Calculated properties

We ran r²SCAN on BaCdLa2O5 [Immm, #71] (in the unit cell of BaMgLa2O5) (remark: without LO-TO splitting) and found that its highest phonon wavenumber at q = 0 (without LO–TO splitting) is 943 cm^-1. We ran DD-RSH-CAM on Y2O2Se [P-3m1] (+1.2% biaxial strain in the (0001) plane) and found that its computed Eg (direct) is 3.946 eV. Measurements on LaI3 (Cmcm) find a formation enthalpy of -668.9 kJ/mol (298 K). When lanthanum iodide [Cmcm, #63] is calculated with rev-vdW-DF2, the heat of formation is -1.9 eV per atom. We ran HSE06 on InGa2N2As [P3m1] and found that its computed band gap Eg is 0.0 eV. When AlN (F-43m) is measured, the smallest direct gap is 5.93 eV (film, spectroscopic ellipsometry). We ran r2SCAN+D3(BJ) on B1 aluminum nitride ((001)-plane biaxial strain: +1%, cell clamped out of plane) and found that its computed Eg (direct) is 6.274 eV. When Cu2SnO2 [C2/c, #15] (in the unit cell of Cu2PbO2) is calculated with HISS, the computed band gap Eg is 2.4 eV. We ran LDA on AlBrI2 [Cm, #8] and found that its computed Eg (direct) is 2.361 eV. We ran PET-MAD-S 1.6 (machine-learned potential) on matlockite-type BaFCl ([001], [110] shear strain component = +1.2%) and found that its lowest zone-centre optic mode frequency (negative when imaginary) is 80.41 cm^-1.